Calculations on Na3As [#225] (-0.5% uniaxial strain along [110]) with HSE06@PBE yield a calculated E_g^dir of 0.854 eV.

Calculations on tetragonal MgH2 with PBEsol yield a calculated E_g^dir of 4.407 eV.

Calculations on ordered In0.5Al0.5N [#156] (-1.5% uniaxial strain along [0001]) with BLYP+D3 yield a calculated E_g^dir of 0.626 eV. In the lab, In0.5Al0.5N (alloy, wurtzite, P63mc) shows an optical gap of 2.56 eV (film, sputtered on sapphire, degenerate n-type 10^20-10^21 cm-3, Burstein-Moss shifted).

Calculations on H2CdO2 [P-3m1] (-0.5% uniaxial strain along [0001]) with PBE+D3(BJ) yield a calculated E_g^dir of 2.051 eV.

Calculations on Ga3P2As [#9] (-1% biaxial strain in the (001) plane) with HSE06@PBE yield a calculated E_g^dir of 2.351 eV.

Calculations on NaNbO3 [R3m] with GLLB-SC yield a calculated E_g^dir of 5.523 eV. In the lab, NaNbO3 (Pbcm) shows a smallest direct gap of 4.45 eV (295 K, spectroscopic ellipsometry).

Calculations on In6GaAlN8 [#6] (at 9 GPa) with PBE yield a calculated E_g^dir of 0.203 eV.

With rev-vdW-DF2, we obtain for ZrPtSe4 [#10] (at 0.5 GPa) (remark: doubtful: the gap is so narrow that the bands may be crossed or inverted) a calculated E_g^dir of 0.446 eV.

With HSE06@PBE, we obtain for SrZnSn2O6 [#123] a calculated E_g^dir of 2.570 eV.

Calculations on 8H-ZnS with HSE06@PBE yield a calculated E_g^dir of 3.343 eV. Experimentally, ZnS (P63mc) has a band gap of 3.83 eV (8H).

With GW (G0W0 from PBEsol), we obtain for tetragonal MgF2 (at 2.5 GPa) a calculated E_g^dir of 11.67 eV. As measured, MgF2 (P42/mnm) at ambient pressure has an optical gap of 11.8 eV (single crystal, approximate one-photon absorption edge).

Calculations on P-AuBr (-1.6% biaxial strain in the (001) plane) with PBE0@PBE yield a calculated E_g^dir of 3.067 eV.

With LDA, we obtain for Mg2ZnO3 [#164] (-1% biaxial strain in the (0001) plane) a calculated E_g^dir of 3.504 eV.

Calculations on HfZrGe2O8 [#82] with HSE06@PBE yield a calculated E_g^dir of 6.229 eV.

With r²SCAN, we obtain for ordered Sn0.1Ge0.1Si0.8 [#160] a calculated E_g^dir of 0.608 eV.

Calculations on ordered InSe0.5S0.5 [#164] (-4.5% biaxial strain in the (0001) plane) with PBE+D2 yield a calculated E_g^dir of 1.295 eV.

With PBE0, we obtain for Al3As2Sb [#156] (on the lattice of Ga3As2Sb) a calculated E_g^dir of 1.964 eV.

Calculations on hydrophilite (CaCl2) (-2.4% biaxial strain in the (010) plane) with HSE06@PBE yield a calculated E_g^dir of 7.105 eV. In experiments on unstrained CaCl2 (Pnnm), the band gap is 10.5 eV (single crystal, XPS and quantum yield).

Calculations on wurtzite SiC (+2.4% biaxial strain in the (10-10) plane, other dimensions held) with GW (G0W0 from PBE) yield a calculated E_g^dir of 4.851 eV. When unstrained SiC (cubic, F-43m) is measured, the smallest direct gap is 6.0 eV (300 K).

With r²SCAN+rVV10, we obtain for LiYPCl [#160] (+0.75% biaxial strain in the (0001) plane) a calculated E_g^dir of 2.687 eV.

Calculations on a 2D form of CdCaCl4 with HSE06@PBE yield a calculated E_g^dir of 5.432 eV.

With HSE06, we obtain for Pb7S4Se3 [#160] a calculated E_g^dir of 0.709 eV.

Calculations on CuAu-ordered GaP0.5As0.5 with rev-vdW-DF2 yield a calculated E_g^dir of 0.660 eV. In experiments on GaP0.5As0.5 (alloy, F-43m), the smallest direct gap is 2.04 eV (polycrystal, 1e+17 carriers per cm³, 300 K, electroreflectance).

Calculations on YLiS2O8 [#38] (at 5 GPa) with LDA yield a calculated E_g^dir of 5.357 eV.